Computed values

Q: What does HSE06 give for monoclinic Cd2Ta3O8 [C2/m] (in the unit cell of Mg2Ta3O8)?
A: The density of electronic states g(E) within roughly 0.4 eV on either side of the Fermi level is 0.177 states/eV per atom.

Task: estimate the r2SCAN+D3(BJ) result for rhombohedral TiSn2S3Se3 [R3] (remark: doubtful: the gap is so narrow that the bands may be inverted).
Answer: electron effective mass m* 0.55 m0

Q: What does PBEsol give for orthorhombic SnPd4In [Cmmm]?
A: The formation enthalpy is -0.47 eV atom⁻¹.

Task: estimate the HSE06 result for cubic LaAlO3 [Pm-3m].
Answer: optical absorption threshold at 10 per micron 6.817 eV, optical reflectivity at a wavelength of 589 nm 11.12 %, n(589 nm) 2.001, Im(ñ) at 589 nm 0.000, n(193 nm) 2.518 and Im(ñ) at 193 nm 0.033
Experiment gives LaAlO3 (R-3c) a refractive index of 2 (single crystal, at 611 nm).

Task: estimate the TM result for PtCoGa [C2/m] (remark: doubtful: it includes the strain energy of another functional's geometry).
Answer: formation enthalpy -0.39 eV atom⁻¹

Q: What does PBEsol give for hexagonal Mo2WN [P63/mmc]?
A: The min. optical phonon freq. at Γ (imag. as negative) is -32.03 1/cm.

Task: estimate the SevenNet-0 (machine-learned potential) result for hexagonal HfZr5O6 [P-62m].
Answer: stiffness matrix element C44 87.88 GPa, VRH Poisson's ratio 0.361, longitudinal sound velocity vl (polycrystalline) 5.886 km s⁻¹, vt (polycrystal) 2.747 km s⁻¹ and Debye temperature from elastic wave velocities 394.8 K

Q: What does PBEsol give for rhombohedral MgB2GeO6 [R-3] (at 4 GPa)?
A: The optical absorption threshold at 10 per micron is 5.746 eV, the optical reflectivity at a wavelength of 589 nm is 9.376 %, the n(589 nm) is 1.883, the Im(ñ) at 589 nm is 0.000, the n(193 nm) is 2.301 and the Im(ñ) at 193 nm is 0.304.

Task: estimate the PBEsol result for hexagonal U3Fe2NiAl3 [P-62m] (remark: doubtful).
Answer: magnetic moment 0.34 μB per atom

Q: What does HSE06+D3(BJ) give for triclinic C4H12F4O2Se2Sn2 [P-1] (at 4 GPa)?
A: The calculated minimum direct band gap is 4.737 eV.

Q: What does r2SCAN give for hexagonal barium nickelate [P63mc] (remark: doubtful)?
A: The electron effective mass m* is 1.48 m0.

Q: What does DD-RSH-CAM give for BaSnO3 [R-3] (at 15 GPa)?
A: The calculated minimum direct band gap is 6.611 eV.
When BaSnO3 (cubic perovskite, Pm-3m) at ambient pressure is measured, the smallest direct gap is 3.57 eV (single crystal, 300 K, STEM-EELS).

Task: estimate the WC result for VSe [P63/mmc] (+2.4% biaxial strain in the (10-10) plane) (remark: not the ground state).
Answer: calculated bandgap 0.00 eV

Task: estimate the PBEsol result for MgCdS2 [P-4m2].
Answer: stiffness matrix element C13 53.41 GPa, stiffness matrix element C33 69.44 GPa, stiffness matrix element C44 26.85 GPa, VRH Poisson's ratio 0.366, longitudinal sound velocity vl (polycrystalline) 4.859 km s⁻¹ and vt (polycrystal) 2.236 km s⁻¹

Task: estimate the HSE06 result for beta-lead(II) oxide [Pbcm] (uniaxially strained by -1% along [010]).
Answer: calculated minimum direct band gap 3.211 eV and median optical transition energy 6.167 eV
Experimentally, unstrained PbO (P4/nmm) has a smallest direct gap of 2.84 eV (300 K, optical absorption).

Task: estimate the BEEF-vdW result for RaNiCl6 [R-3m].
Answer: modulus of rigidity (Hill average) 6.36 GPa, E_Hill 16.93 GPa, stiffness matrix element C11 19.45 GPa, stiffness matrix element C12 10.58 GPa and stiffness matrix element C13 12.32 GPa

Task: estimate the r2SCAN result for hexagonal SrPdCu4 [P-6m2] (under biaxial strain of -1.5% in the (0001) plane).
Answer: strain along the (0001) plane normal 1.177 %

Q: What does HSE06 give for tetragonal silver gallium sulfide (uniaxially strained by +3% along [100])?
A: The cell parameter along the c axis is 10.30 angstrom, the density is 4.596 g/cc, the mean nearest-neighbor separation is 2.363 angstrom, the shortest center-to-vertex distance in the Ga coordination polyhedron is 2.289 angstrom, the longest Ga–X distance (X = first-shell neighbor) is 2.295 angstrom and the ⟨ε⊥⟩ is -1.183 %.
As measured, unstrained AgGaS2 (I-42d) has a = 5.74, c = 10.26 Å (powder XRD). As measured, unstrained AgGaS2 (chalcopyrite, I-42d) has a density of 4.72 g/cm³ (X-ray).

Q: What does r2SCAN give for tetragonal Cu2MnGeS4 [I-42m] (under biaxial strain of +2% in the (001) plane)?
A: The volume per atom is 19.2 Å³ per atom.

Task: estimate the SevenNet-l3i5 (machine-learned potential) result for tetragonal Hf3NbO8 [P-4m2] (remark: without LO-TO splitting).
Answer: highest phonon wavenumber at q = 0 (without LO–TO splitting) 658 1/cm

Task: estimate the LC-ωPBE result for BC8 silicon (+3% strain along [110], no Poisson relaxation).
Answer: strain energy 11.36 meV/atom and σ (uniaxial, tension positive) 6.652 GPa

Q: What does mTASK give for a 2D slab of ScGeBiTe4 (isotropic in-plane strain of +0.5%)?
A: The calculated minimum direct band gap is 1.274 eV.

Q: What does MGGAC give for tetragonal Co3AuN [P-4m2] (remark: not the ground state)?
A: The maximum local spin moment is 1.662 Bohr magnetons.

Q: What does HSE06 give for Sn2MgO3 [Pmn21] (+2% biaxial strain in the (001) plane)?
A: The optical absorption threshold at 10 per micron is 2.486 eV, the optical reflectivity at a wavelength of 589 nm is 19.84 %, the Im(ñ) at 589 nm is 0.002, the n(193 nm) is 1.686 and the Im(ñ) at 193 nm is 0.873.